Simulation summary

Crystal; Symmetry; System; Method; Remark; Result; experiment
PbSnCl6; R3, no. 146; -; PET-OMat-S+D3(BJ) (machine-learned potential); -; V/N 29.4 A^3/atom; -
HfSe2; P21/c; -; r²SCAN; doubtful; "ε_∞ (isotropic average) 11.50; polarization-averaged long-wavelength refractive index 3.391"; "HfSe2 (CdI2 type, P-3m1): electronic permittivity 8.05 (in the basal plane, 298 K, infrared reflectance); HfSe2 (P-3m1): refractive index 2.84"
SnSi7C8; Pm, no. 6; [010], [100] shear strain component = +1.5%; GGA-PBEsol; -; m_e* 0.35 m₀; -
La8N4Te3Se3; Pm, no. 6; -; GGA-PBEsol; -; m_e* 0.69 m₀; -
WMoN2; Pmc21, no. 26; -; GGA-PBE; -; near-Fermi-level density of states (DOS, window half-width ≈ 0.2 eV) 0.378 states/eV per atom; -
MgCd2; Fd-3m, no. 227; -; r²SCAN; -; near-Fermi-level density of states (DOS, window half-width ≈ 0.2 eV) 0.259 states/eV per atom; -
Sc4GeAlC2; P-6m2, no. 187; ε_[0001] = -3%, uniaxial; r²SCAN; -; near-Fermi-level density of states (DOS, window half-width ≈ 0.2 eV) 0.357 states/eV per atom; -
β-HGaO2; Pmn21; -; GGA-PBEsol; -; static k value 13.6; -
InGaAl2P4; R3m, no. 160; (0001) in-plane biaxial strain of -1%; GGA-PBE; -; V/N 21.8 A^3/atom; -
Hf3SnO8; Pmm2; -; SCAN; -; m_e* 0.46 m₀; -
CaSrTi2O6; Pmm2; -; MACE-MPA-0 (machine-learned potential); -; V/N 12.2 A^3/atom; -
TiSiO4 (titanium orthosilicate); F-43m, no. 216; -; GGA-PBEsol; -; "polycrystalline shear modulus in the Voigt-Reuss-Hill approximation 25.87 GPa; Hill-averaged Young's modulus 72.28 GPa; elastic stiffness coefficient c11 139.9 GPa; elastic stiffness coefficient c12 105.5 GPa; elastic stiffness coefficient c44 34.07 GPa"; -
Mo3ReS8; Pmm2, no. 25; -; PBE+D3(BJ); -; V/N 17.1 A^3/atom; -
zincblende niobium nitride; -; -; GGA-PBEsol; -; V/N 13.2 A^3/atom; NbN (Fm-3m): volume 10.57 Å³/atom (diffraction)
rhombohedral NaAsF6; R-3; -; GGA-PBEsol; -; "lowest ω_opt(Γ) (< 0 if imaginary) 70.27 1/cm; ε_∞ (isotropic average) 1.881; polarization-averaged long-wavelength refractive index 1.372; birefringence (n_e − n_o) -0.001"; -
Sn2Sb2Te5; R3m; +2% biaxial strain in the (0001) plane; LDA; -; "elastic strain energy 5.531 meV atom⁻¹; mean in-plane stress σ_∥ (positive = tensile) 1.369 GPa"; -
Ti2AlN MAX phase; -; (0001)-plane biaxial strain: -2.4%, cell clamped out of plane; GGA-PBE; -; "near-Fermi-level density of states (DOS, window half-width ≈ 0.2 eV) 0.453 states/eV per atom; elastic strain energy 19.12 meV atom⁻¹; mean in-plane stress σ_∥ (positive = tensile) -10.20 GPa"; -
HfSn3O8; P-42m, no. 111; at 6 gigapascals; GW (G0W0@PBE); -; computed energy gap 3.24 eV; -
GeSiO4; F-43m, no. 216; keeping the SnSiO4 lattice; GGA-PBE; -; computed minimum direct band gap 1.823 eV; -
rocksalt titanium carbide; -; -; GGA-PBEsol; -; "elastic stiffness coefficient c44 174.0 GPa; Poisson's ratio ν_H in the Hill approximation 0.212; longitudinal sound velocity v_l (polycrystalline) 10.18 km/s; transverse elastic wave velocity in the polycrystal 6.155 km/s; Debye temperature Θ_D from the average sound velocity 943.3 K"; C44 175 GPa (NaCl structure), Poisson's ratio 0.19 (ceramic, 298 K, hot-pressed, pulse echo overlap), longitudinal speed of sound 10.12 km/s (ceramic, ultrasonic pulse-echo), transverse speed of sound 6.1 km/s (ceramic, 96% dense, pulse-echo ultrasonic), Debye temperature 940 K (from elastic constants, per gram-atom of alloy)
GaTaAs2Br2; Pm, no. 6; -; PBE+D3(BJ); without LO-TO splitting; maximum zone-center phonon frequency (no LO-TO splitting) 267 1/cm; -
ZnGaS2Cl; P2/m, no. 10; -; r²SCAN; -; computed energy gap 1.27 eV; -
ZrHfC2; Pmmn, no. 59; keeping the ZrTiC2 lattice; optB88-vdW; -; near-Fermi-level density of states (DOS, window half-width ≈ 0.2 eV) 0.134 states/eV per atom; -
SiGe; Pmma, no. 51; -; SCAN; without LO-TO splitting; maximum zone-center phonon frequency (no LO-TO splitting) 493 1/cm; Si0.5Ge0.5 (diamond-type random alloy, Fd-3m): highest zone-centre phonon 490 cm⁻¹ (film, 300 K, Raman scattering)
Ge2As2Te5; P3m1, no. 156; -; revTPSS; doubtful: it includes the strain energy of another functional's geometry; formation enthalpy -0.01 eV/atom; -
Si4CGe3; Amm2, no. 38; ε_[010] = -1%, uniaxial; GGA-PBEsol; -; V/N 18.2 A^3/atom; -
GeBiSb3S7; P3m1, no. 156; -; LDA; -; m_e* 0.20 m₀; -
CaBaHfZrO6; Pm, no. 6; -; r²SCAN; -; "minimum first-shell distance around O 2.023 angstrom; maximum distance from O to its first-shell neighbors 2.233 angstrom"; -
SrNi3Mn4O12; Im-3, no. 204; -; PBE+U; -; V/N 10.1 A^3/atom; -
TiTaW2; Cmm2, no. 35; -; PET-OMat-S (machine-learned potential); -; "polycrystalline shear modulus in the Voigt-Reuss-Hill approximation 55.97 GPa; Hill-averaged Young's modulus 153.7 GPa; Poisson's ratio ν_H in the Hill approximation 0.373; longitudinal sound velocity v_l (polycrystalline) 4.328 km/s; transverse elastic wave velocity in the polycrystal 1.948 km/s; Debye temperature Θ_D from the average sound velocity 255.4 K"; -
CdSnZn2O4; C2/m, no. 12; -; SevenNet-l3i5 (machine-learned potential); without LO-TO splitting; maximum zone-center phonon frequency (no LO-TO splitting) 444 1/cm; -
Fe3Ni2; P4/mmm, no. 123; (001) in-plane biaxial strain of +1.2%; GGA-PBE; -; "lattice parameter a 2.526 angstrom; c lattice constant 18.06 angstrom; mass density 8.208 g/cm³; mean distance to the closest neighbouring atom 2.519 angstrom; minimum first-shell distance around Ni 2.514 angstrom; maximum distance from Ni to its first-shell neighbors 2.526 angstrom"; -